DFT results

[DFT-PBEsol] NaInO2 [R-3m], -2.25% uniaxial strain along [0001]: lattice constant a = 3.251 Å, lattice constant c = 16.03 Å, density = 5.768 g/cm³, mean distance to the nearest neighbour = 2.255 Å, shortest distance from In to its first shell of neighbours = 2.202 Å, longest distance from In to its first shell of neighbours = 2.202 Å; vs experimental value: unstrained NaInO2 (rhombohedral delafossite, R-3m): a = 3.235 Å (hexagonal setting)
[DFT-PBEsol] zinc blende GaP [F-43m]: lattice constant a = 5.438 Å, density = 4.159 g/cm³, mean distance to the nearest neighbour = 2.355 Å, shortest distance from P to its first shell of neighbours = 2.355 Å, longest distance from P to its first shell of neighbours = 2.355 Å; vs experimental value: a = 5.45 Å (300 K), density = 4.1 g/cm³ (zinc blende, direct measurement)
[DFT-PBEsol] CrB-type CaSi [Cmcm], at 2 GPa: lattice constant a = 4.415 Å, lattice constant b = 10.54 Å, lattice constant c = 3.830 Å, density = 2.542 g/cm³, mean distance to the nearest neighbour = 2.714 Å, shortest distance from Ca to its first shell of neighbours = 3.015 Å; vs experimental value: CaSi (Cmcm): a = 4.59, b = 10.795, c = 3.91 Å (diffraction, on the paper's own axes); CaSi (Cmcm) at ambient pressure: density = 2.386 g/cm³ (X-ray)
[DFT-PBEsol] rutile RuO2, +0.5% uniaxial strain along [110]: lattice constant a = 4.478 Å, lattice constant c = 3.086 Å, density = 7.142 g/cm³, mean distance to the nearest neighbour = 1.937 Å, shortest distance from O to its first shell of neighbours = 1.933 Å, longest distance from O to its first shell of neighbours = 1.975 Å; vs experimental value: unstrained RuO2 (P42/mnm): density = 7 g/cm³; unstrained RuO2 (tetragonal, P42/mnm): a = 4.51, c = 3.11 Å
[DFT-PBEsol] InAl3As4 [P-43m]: lattice constant a = 5.778 Å, density = 4.266 g/cm³, mean distance to the nearest neighbour = 2.487 Å
[DFT-PBEsol] white tin (Sn): lattice constant a = 5.825 Å, lattice constant c = 3.167 Å, density = 7.338 g/cm³, mean distance to the nearest neighbour = 3.018 Å, shortest distance from Sn to another atom = 3.018 Å; vs experimental value: a = 5.82, c = 3.18 Å (tetragonal, 293 K), density = 7.31 g/cm³ (β (white), 293 K)
[DFT-r2SCAN] Ge2SiC [P-4m2], -2% uniaxial strain along [001]: lattice constant a = 3.590 Å, lattice constant c = 5.044 Å, density = 4.736 g/cm³, mean distance to the nearest neighbour = 2.144 Å, shortest distance from Si to its first shell of neighbours = 2.310 Å, longest distance from Si to its first shell of neighbours = 2.310 Å
[DFT-r2SCAN] vanadium molybdenum nitride (VMoN2) [P-6m2]: lattice constant a = 2.799 Å, lattice constant c = 10.94 Å, density = 7.823 g/cm³, mean distance to the nearest neighbour = 2.095 Å
[DFT-PBEsol] ordered Hf0.5Zr0.5N [P-6m2]: lattice constant a = 3.145 Å, lattice constant c = 5.416 Å, density = 10.66 g/cm³, mean distance to the nearest neighbour = 2.260 Å
[DFT-PBEsol] half-Heusler FeVSb, at 4 GPa: lattice constant a = 5.682 Å, density = 8.277 g/cm³, mean distance to the nearest neighbour = 2.460 Å, shortest distance from Fe to its first shell of neighbours = 2.460 Å, longest distance from Fe to its first shell of neighbours = 2.460 Å, change in volume = -2.112 %; vs experimental value: FeVSb (F-43m) at ambient pressure: a = 5.826 Å (polycrystal, 300 K, powder XRD)
[DFT-PBEsol] Al2InPAs2 [I-4m2], +1.5% biaxial strain in the (001) plane: lattice constant a = 4.122 Å, lattice constant c = 16.91 Å, density = 4.041 g/cm³, mean distance to the nearest neighbour = 2.468 Å, shortest distance from Al to its first shell of neighbours = 2.423 Å, longest distance from Al to its first shell of neighbours = 2.466 Å
[DFT-PBEsol] Ti2HfCN2 [I4/mmm]: lattice constant a = 3.099 Å, lattice constant c = 12.93 Å, density = 8.404 g/cm³, mean distance to the nearest neighbour = 2.108 Å
[DFT-PBEsol] Al3P2As [P3m1]: lattice constant a = 3.917 Å, lattice constant c = 9.598 Å, density = 2.836 g/cm³, mean distance to the nearest neighbour = 2.382 Å
[DFT-PBEsol] B2 RhSc [Pm-3m]: lattice constant a = 3.187 Å, density = 7.583 g/cm³, mean distance to the nearest neighbour = 2.760 Å, mean distance from Rh to its 8 nearest neighbours = 2.760 Å; vs experimental value: a = 3.204 Å (CsCl type)
[DFT-PBEsol] half-Heusler SnNiHf [F-43m]: lattice constant a = 6.034 Å, density = 10.76 g/cm³, mean distance to the nearest neighbour = 2.613 Å, mean distance from Hf to its 4 nearest neighbours = 2.613 Å; vs experimental value: a = 6.084 Å (diffraction), density = 10.5 g/cm³ (AgAsMg type, powder, X-ray density)
[DFT-PBEsol] strontium germanide (SrGe2) [P-3m1]: lattice constant a = 4.111 Å, lattice constant c = 5.071 Å, density = 5.211 g/cm³, mean distance to the nearest neighbour = 2.756 Å; vs experimental value: a = 4.104, c = 5.165 Å (experimental value quoted from Evers et al.)
[DFT-PBEsol] body-centered cubic V: lattice constant a = 2.959 Å, density = 6.528 g/cm³, mean distance to the nearest neighbour = 2.563 Å, mean distance from V to its 8 nearest neighbours = 2.563 Å; vs experimental value: a = 3.04 Å (bcc, 298 K), density = 6110 kg/m³ (cubic, 298 K)
[DFT-PBEsol] L12 SnPt3, at 12 GPa: lattice constant a = 3.946 Å, density = 19.03 g/cm³, mean distance to the nearest neighbour = 2.790 Å, shortest distance from Sn to its first shell of neighbours = 2.790 Å, longest distance from Sn to its first shell of neighbours = 2.790 Å, change in volume = -4.495 %; vs experimental value: SnPt3 (cP4, Pm-3m) at ambient pressure: a = 3.99 Å
[DFT-PBEsol] hexagonal WC, -1.2% uniaxial strain along [0001]: lattice constant a = 2.905 Å, lattice constant c = 2.793 Å, density = 15.93 g/cm³, mean distance to the nearest neighbour = 2.183 Å, shortest distance from C to its first shell of neighbours = 2.183 Å, longest distance from C to its first shell of neighbours = 2.183 Å; vs experimental value: unstrained WC (P-6m2): density = 15.7 g/cm³ (pore-free); unstrained WC (α, hexagonal, P-6m2): a = 2.906, c = 2.839 Å
[DFT-PBEsol] Ga3NP2 [I-4m2], -0.75% biaxial strain in the (001) plane: lattice constant a = 3.613 Å, lattice constant c = 15.33 Å, density = 4.733 g/cm³, mean distance to the nearest neighbour = 2.178 Å, shortest distance from N to its first shell of neighbours = 2.059 Å, longest distance from N to its first shell of neighbours = 2.059 Å
[DFT-PBEsol] intermetallic BaAl4 [I4/mmm]: lattice constant a = 4.519 Å, lattice constant c = 11.22 Å, density = 3.554 g/cm³, mean distance to the nearest neighbour = 2.834 Å; vs experimental value: a = 4.54, c = 11.16 Å (body-centred tetragonal), density = 3.54 g/cm³ (X-ray density)
[DFT-PBEsol] CuAu-ordered Ga0.5Al0.5N, +0.8% biaxial strain in the (001) plane: lattice constant a = 3.167 Å, lattice constant c = 4.384 Å, density = 4.709 g/cm³, mean distance to the nearest neighbour = 1.913 Å, shortest distance from Ga to its first shell of neighbours = 1.953 Å, longest distance from Ga to its first shell of neighbours = 1.953 Å
[DFT-PBEsol] LiBGeO4 [I-4], at 1.5 GPa: lattice constant a = 4.488 Å, lattice constant c = 6.867 Å, density = 3.706 g/cm³, mean distance to the nearest neighbour = 1.586 Å, shortest distance from B to its first shell of neighbours = 1.474 Å, longest distance from B to its first shell of neighbours = 1.474 Å; vs experimental value: LiBGeO4 (I-4) at ambient pressure: a = 4.501, c = 6.898 Å
[DFT-PBEsol] 2H-AlN: lattice constant a = 3.121 Å, lattice constant c = 4.996 Å, density = 3.231 g/cm³, mean distance to the nearest neighbour = 1.896 Å, shortest distance from N to its first shell of neighbours = 1.896 Å, longest distance from N to its first shell of neighbours = 1.908 Å; vs experimental value: a = 3.11 Å (hP4), density = 3.26 g/cm³ (2H)
[DFT-PBEsol] hexagonal InN, -2.4% biaxial strain in the (0001) plane: lattice constant a = 3.456 Å, lattice constant c = 5.828 Å, density = 7.099 g/cm³, mean distance to the nearest neighbour = 2.135 Å, shortest distance from In to its first shell of neighbours = 2.135 Å, longest distance from In to its first shell of neighbours = 2.153 Å; vs experimental value: unstrained InN (wurtzite, P63mc): a = 3.54, c = 5.71 Å, density = 6.88 g/cm³ (300 K)
[DFT-PBEsol] tetragonal HfH2, -1.6% biaxial strain in the (001) plane: lattice constant a = 3.411 Å, lattice constant c = 4.332 Å, density = 11.90 g/cm³, mean distance to the nearest neighbour = 2.020 Å, shortest distance from H to its first shell of neighbours = 2.020 Å, longest distance from H to its first shell of neighbours = 2.166 Å; vs experimental value: unstrained HfH2 (I4/mmm): a = 3.461, c = 4.395 Å (diffraction), density = 11.4 g/cm³
[DFT-PBEsol] AlB2N2P [I-4m2]: lattice constant a = 2.970 Å, lattice constant c = 12.66 Å, density = 3.200 g/cm³, mean distance to the nearest neighbour = 1.766 Å, shortest distance from B to its first shell of neighbours = 1.706 Å, longest distance from B to its first shell of neighbours = 1.907 Å
[DFT-PBEsol] rutile SnO2 [P42/mnm]: lattice constant a = 4.775 Å, lattice constant c = 3.221 Å, density = 6.815 g/cm³, mean distance to the nearest neighbour = 2.069 Å, shortest distance from O to its first shell of neighbours = 2.069 Å, longest distance from O to its first shell of neighbours = 2.074 Å; vs experimental value: a = 4.738, c = 3.188 Å (rutile, 299 K, X-ray diffraction), density = 7.02 g/cm³ (cassiterite)
[DFT-PBEsol] SnGeSi4 [I-4m2], +3% biaxial strain in the (001) plane: lattice constant a = 4.109 Å, lattice constant c = 16.58 Å, density = 3.603 g/cm³, mean distance to the nearest neighbour = 2.445 Å, shortest distance from Sn to its first shell of neighbours = 2.572 Å, longest distance from Sn to its first shell of neighbours = 2.572 Å
[DFT-PBEsol] delta′-Al3Li: lattice constant a = 3.997 Å, density = 2.285 g/cm³, mean distance to the nearest neighbour = 2.826 Å, mean distance from Li to its 12 nearest neighbours = 2.826 Å; vs experimental value: a = 4.01 Å (δ' (L12))
[DFT-PBEsol] K2Te [Fm-3m]: lattice constant a = 8.079 Å, density = 2.592 g/cm³, mean distance to the nearest neighbour = 3.498 Å, shortest distance from Te to its first shell of neighbours = 3.498 Å, longest distance from Te to its first shell of neighbours = 3.498 Å; vs experimental value: a = 8.17 Å (cF12), density = 2.52 g/cm³ (fluorite, pycnometric)
[DFT-PBEsol] rutile OsO2: lattice constant a = 4.455 Å, lattice constant c = 3.180 Å, density = 11.69 g/cm³, mean distance to the nearest neighbour = 1.946 Å, shortest distance from Os to its first shell of neighbours = 1.946 Å, longest distance from Os to its first shell of neighbours = 1.995 Å; vs experimental value: a = 4.51, c = 3.19 Å (tetragonal), density = 11.37 g/cm³ (294.55 K, brown form)